First-principles data

Ca1 F6 Ge1 (No. 148)
functional: r2SCAN
bulk elastic modulus: 12 GPa

S4 Sn1 Sr2 (No. 40)
functional: the RPA on the bulk modulus (on r2SCAN's orbitals)
RPA bulk modulus: 36.4 GPa

As2 Ba2 Ca2 O1 (No. 139)
functional: r2SCAN+rVV10
formation enthalpy: -2.0 eV/atom

B2 TiZn (No. 221), (221) surface
functional: r2SCAN
surface energy σ: 2.2 J/m²

B4 Mn2 W1 (No. 71), (112) surface
functional: r2SCAN
surface energy σ: 1.9 J/m²

SnGeTe2 (R-3m)
functional: HSE06
calculated VBM–CBM gap: 0.4 eV

Be3 Te4 Zn1 (No. 215)
functional: r2SCAN
formation enthalpy: -0.5 eV/atom

Al1 La3 O6 (No. 36)
functional: derived from the RPA on formation and cohesion (on r2SCAN's orbitals)
E_form(RPA) normalised by the number of O atoms: -5.97 eV

La5 S1 Sb4 (No. 166), (10-17) surface
functional: r2SCAN
work function φ: 3.3 eV

Co1 Ge2 Zr2 (No. 12)
functional: r2SCAN
crystallographic density D_x: 7.60 g cm⁻³
energy above the convex hull of competing phases: 3 meV per atom
atomization energy per atom: 5.53 eV/atom
total density of states (TDOS) at E_F: 0.36 per eV per atom

In2 Si1 Te1 (No. 122)
functional: HSE06
calculated smallest direct band-gap energy E_g,dir: 1.02 eV

SrCo2F6 (P-31m)
functional: r2SCAN+U
calculated smallest direct band-gap energy E_g,dir: 3.97 eV

B1 Li3 O8 P2 (No. 2), (010) surface
functional: r2SCAN
surface energy σ: 0.5 J/m²

Co1 Ge2 Zr1 (No. 129)
functional: r2SCAN
modulus of rigidity (G): 84 GPa
elastic modulus: 204 GPa

Li4 Mn3 Ni3 O16 W2 (No. 8)
functional: r2SCAN+U
largest local moment: 3.29 μB
saturation magnetic polarisation J_s: 0.04 T
energy by which FM order is favored over the best competing order: -28 meV per magnetic atom

Al4 Co2 Mn1 (No. 166)
functional: r2SCAN
largest local moment: 3.17 μB
saturation magnetic polarisation J_s: 0.00 T
magnitude of the spin polarisation P at the Fermi energy: 0.00 %
energy by which FM order is favored over the best competing order: -15 meV per magnetic atom

Sr2AgPb2FeO6 (Pnc2)
functional: r2SCAN+U
volume per atom: 16 Å^3/atom

rock-salt protactinium mononitride
functional: r2SCAN
critical tensile strain ε_c at peak stress: 12 %
σ_ideal for tension along a cube edge: 28.2 GPa

Li2 Se3 Sn1 (No. 9)
functional: HSE06
calculated VBM–CBM gap: 2.2 eV

W3P (I-42m)
functional: r2SCAN
formation enthalpy: -0.1 eV/atom

Mn3 Ni2 O8 (No. 12)
functional: PBEsol+DMFT at 600 K, paramagnetic
largest equal-time local moment ⟨m_z²⟩^(1/2) from dynamical mean-field theory (DMFT): 3.13 μB
largest PM-state long-lived site magnetic moment along one axis calculated with DMFT: 2.94 μB
paramagnetic DFT+DMFT gap: 2.21 eV

Ge (germanium)
functional: r2SCAN+rVV10
volume per atom: 23 Å^3/atom
expt.: volume = 22.64 Å³/atom (298 K, diffraction)

W2C (P-31m)
functional: r2SCAN
formation enthalpy: 0.0 eV/atom
expt.: W2C (phase not stated): formation enthalpy = -6.3 kcal/mol (298 K, combustion calorimetry)

half-Heusler ScPdSb
functional: the relaxation of a second structure type (r2SCAN)
calculated Kohn–Sham gap of the PbFCl-type phase: 0.00 eV